crystal & symmetry & case & method & remark & result & experiment \\
\hline
trigonal SrPtTeO$_6$ & No. 149 & - & PBEsol & - & calculated minimum direct band gap 2.344 eV & - \\
monoclinic Y$_2$SSe$_2$ & No. 12 & - & rSCAN & - & calculated electronic band gap 1.74 eV & - \\
rhombohedral La$_4$Ti$_3$O$_{12}$ (lanthanum titanium oxide) & No. 148 & - & LAK & - & calculated electronic band gap 3.70 eV & band gap = 3.95 eV (powder, diffuse reflectance onset) \\
tetragonal Hf$_2$TiGe$_2$ (hafnium titanium germanide) & No. 127 & - & PBEsol & - & bulk modulus 146 GPa & - \\
orthorhombic Au-Ag-Bi compound Au$_2$Ag$_6$Bi & No. 71 & at 3 GPa & r²SCAN+SOC & doubtful: the k-mesh, or the interpolation on it, may be too coarse & DOS near E$_F$ (about ±0.2 eV) 0.242 states/eV per atom & - \\
rhombohedral MnCu$_2$TeO$_6$ & No. 146 & - & mBEEF & doubtful: it includes the strain energy of another functional's geometry & ΔH$_f$ -1.11 eV per atom & - \\
Ca2GeO4 & Ama2 & - & PBEsol & - & ΔH$_f$ -2.60 eV per atom & - \\
monoclinic Mn-Pt compound Mn$_3$Pt$_5$ & No. 10 & - & PBEsol+DMFT & - & largest screened d-shell local moment in the paramagnetic phase 3.829 Bohr magnetons; max. d-shell μ$_{inst}$ 3.951 Bohr magnetons & - \\
Ba2NbIrO6 & Fm-3m & - & HSE06 & - & mean atomic volume 13.2 Å^3/atom & - \\
tetragonal Sc-Pt-Sn compound ScPt$_5$Sn$_2$ & No. 139 & - & r2SCAN & - & ρ$_{calc}$ 15.29 g/cm³; average nearest-neighbour interatomic distance 2.798 Å; unit-cell edge length a 4.234 Å; lattice parameter c 15.24 Å; average distance from the Sn site to its 12 nearest neighbors 2.900 Å & - \\
orthorhombic Pb$_2$SnC$_2$ (lead tin carbide) & No. 44 & - & MS-PBEl & - & calculated electronic band gap 0.00 eV & - \\
hexagonal BaHgP (barium mercury phosphide) & No. 194 & - & PET-OMat-S (machine-learned potential) & doubtful: it relaxed to a cell whose proportions differ from the given one's by over 8% & ΔH$_f$ -0.56 eV per atom & - \\